Benchmark for vacancy-ordered double perovskite K2PtBr6 (Fm-3m)

Volume. Calculations give 29.86 Å³/atom with vdW-DF-cx, 32.74 Å³/atom with PET-OMat-S (machine-learned potential), 33.56 Å³/atom with MACE-MPA-0 (machine-learned potential), 29.47 Å³/atom with DFT-PBEsol, 31.21 Å³/atom with AM05, 36.19 Å³/atom with revPBE, 32.79 Å³/atom with DFT-PBE, 33.25 Å³/atom with TPSS, 31.07 Å³/atom with PET-MAD-S 1.6 (machine-learned potential), 32.54 Å³/atom with SevenNet-l3i5 (machine-learned potential) and 27.69 Å³/atom with DFT (LDA). In the lab it is 30.80 Å³/atom (diffraction).

Lattice constant a. Calculations give 9.989 Å with DFT (LDA) and 10.57 Å with DFT-PBE. Experiment gives 10.38 Å (K2PtCl6 type (J1_1)).